Computed values

Task: estimate the PET-OMat-S (machine-learned potential) result for Hf2NiSi2 (C2/m) (-2.4% biaxial strain in the (001) plane).
Answer: strain-induced change in total energy 19.45 meV atom⁻¹ and average in-plane stress (tensile positive) -8.535 GPa

Q: What does rMS-RPBEl give for Hg3Sn3Se4Te2 (C2/m)?
A: The N(E) within ~0.4 eV of EF is 0.304 states/eV per atom.

Q: What does DFT (PBEsol) give for WNi8 (I4/mmm) (+2.4% uniaxial strain along [100], other dimensions held)?
A: The N(E) within ~0.2 eV of EF is 1.248 states/eV per atom, the strain-induced change in total energy is 7.637 meV atom⁻¹ and the applied uniaxial stress (σ > 0 for tension) is 8.892 GPa.

Task: estimate the DFT (PBEsol) result for Li4HfS4 (I-42m).
Answer: incompressibility 27 GPa

Task: estimate the r2SCAN meta-GGA result for LaFeIrSi2 (I-4m2).
Answer: a-axis lattice constant 4.104 Å, c-axis lattice parameter 10.11 Å, theoretical density 8.640 g/cm³ and mean nearest-neighbor separation 2.523 Å

Task: estimate the r2SCAN meta-GGA result for BaSrPb2Te4 (P2/m).
Answer: volume per atom 38.0 A^3/atom

Task: estimate the r2SCAN meta-GGA result for Rb2SnSeTe (P21/m).
Answer: direction-averaged hole mass mh (harmonic mean) 0.485 m_e and median energy of optical transitions 3.647 eV

Q: What does PET-OMat-S (machine-learned potential) give for Zn3Hg2STe4 (R3m) (remark: without LO-TO splitting)?
A: The highest phonon wavenumber at q = 0 (without LO–TO splitting) is 246 cm^-1.

Measurements on GdNbO4 (C2/c) find an optical gap of 4.93 eV (from a fit that allows for excitons, at an unstated temperature, by diffuse reflectance, on a powder).
Q: What does HSE06 hybrid DFT give for fergusonite gadolinium niobate (+3% biaxial strain in the (001) plane, other dimensions held) (remark: doubtful: the k-points may have missed a band edge, or a crossing of bands)?
A: The computed Eg is 5.25 eV.

Task: estimate the EAM (force field) result for Fe3Pt2PdNi6 (Pmm2) (at 7.5 GPa).
Answer: volume per atom 11.3 A^3/atom

Task: estimate the DFT (PBEsol) result for TiZn2Al5 (C2/m) (-1% biaxial strain in the (010) plane).
Answer: volume per atom 15.5 A^3/atom

Task: estimate the HSE06 hybrid DFT result for SnCd2ZnSe4 (P1).
Answer: computed Eg (direct) 1.975 eV

Q: What does r2SCAN meta-GGA give for YFeGa (P4/nmm) (+2% biaxial strain in the (110) plane)?
A: The N(E) within ~0.2 eV of EF is 0.580 states/eV per atom, the strain-induced change in total energy is 7.725 meV atom⁻¹ and the average in-plane stress (tensile positive) is 3.349 GPa.

Task: estimate the r²SCAN+rVV10 result for MgLa2Te4 (R-3m).
Answer: me* 0.54 m_e

Q: What does r²SCAN+rVV10 give for SnReSe4 (C2/m)?
A: The volume per atom is 24.2 A^3/atom.

Q: What does DFT (PBEsol) give for Ag3C (P6322) (on the lattice of Pd3C)?
A: The N(E) within ~0.2 eV of EF is 0.618 states/eV per atom.

Task: estimate the HSE06 hybrid DFT result for HfSnO4 (P-4m2) (at 3 GPa).
Answer: computed Eg (direct) 3.577 eV

Q: What does PET-OMat-S (machine-learned potential) give for Li4CoN2 (Immm)?
A: The lowest Γ-point phonon frequency excluding acoustic modes (imaginary reported as negative) is 160.4 cm^-1.

Task: estimate the r2SCAN meta-GGA result for D022 VPd3 (I4/mmm) (remark: not the ground state).
Answer: net spin moment 0.31 μB/atom

Task: estimate the DFT (PBEsol) result for CrPt2Al (P4/mmm) (on the lattice of CrPt2Ga).
Answer: N(E) within ~0.4 eV of EF 0.480 states/eV per atom, polycrystalline shear modulus in the Voigt-Reuss-Hill approximation 96.47 GPa, Young's modulus (Voigt–Reuss–Hill average) 247.9 GPa, maximum atom-resolved spin moment 3.213 μ_B, ν (Hill average) 0.285 and speed of sound (longitudinal, polycrystalline) 4.873 km/s

Task: estimate the HSE12 result for CsTlIn2ICl3 (Pm) (on the lattice of RbTlIn2ICl3).
Answer: computed Eg (direct) 2.975 eV

Q: What does r²SCAN+rVV10 give for Hf3Ti3Ir2 (R32)?
A: The heat of formation is -0.52 eV per atom.

Task: estimate the HSE06+D3 result for CClP (I4mm).
Answer: theoretical density 1.232 g/cm³, mean nearest-neighbor separation 1.564 Å, a-axis lattice constant 5.494 Å, c-axis lattice parameter 7.008 Å and average P-site bond length (first coordination sphere) 1.537 Å

Task: estimate the PET-OMAD-S (machine-learned potential) result for V4Mo3Ru2 (P-3m1) (remark: without LO-TO splitting).
Answer: highest phonon wavenumber at q = 0 (without LO–TO splitting) 261 cm^-1

Task: estimate the r2SCAN meta-GGA result for SrNiPdGeSi (Pma2).
Answer: volume per atom 17.9 A^3/atom

Task: estimate the r2SCAN meta-GGA result for CsKAu2Cl8 (C2) (remark: doubtful).
Answer: me* 6.77 m_e

Task: estimate the WC result for ScAl3N4 (Amm2) (C2 order) (remark: doubtful: it includes the strain energy of another functional's geometry).
Answer: total-energy difference E − E(ordered Amm2) 0.011 meV atom⁻¹

Task: estimate the r2SCAN meta-GGA result for Ba6SiGeO2 (P4/mmm).
Answer: elastic stiffness c44 25.97 GPa, ν (Hill average) 0.232, speed of sound (longitudinal, polycrystalline) 3.947 km/s, shear sound speed (polycrystalline) 2.333 km/s and θD^el 245.2 K

Task: estimate the DFT (PBEsol) result for Si3Ge5 (P-43m).
Answer: heat of formation 0.02 eV per atom

Task: estimate the SCAN result for BaPt3B (P4mm).
Answer: N(E) within ~0.2 eV of EF 0.449 states/eV per atom

Task: estimate the HSE06 hybrid DFT result for NaCu2VS4 (P-42m) (+2.4% uniaxial strain along [110], other dimensions held).
Answer: computed Eg (direct) 2.205 eV, strain-induced change in total energy 1.882 meV atom⁻¹ and applied uniaxial stress (σ > 0 for tension) 1.213 GPa

Measurements on CO2 (Pa-3) find a volume of 14.82 Å³/atom (150 K, diffraction).
Task: estimate the rev-vdW-DF2 result for carbon dioxide phase III.
Answer: volume per atom 14.3 A^3/atom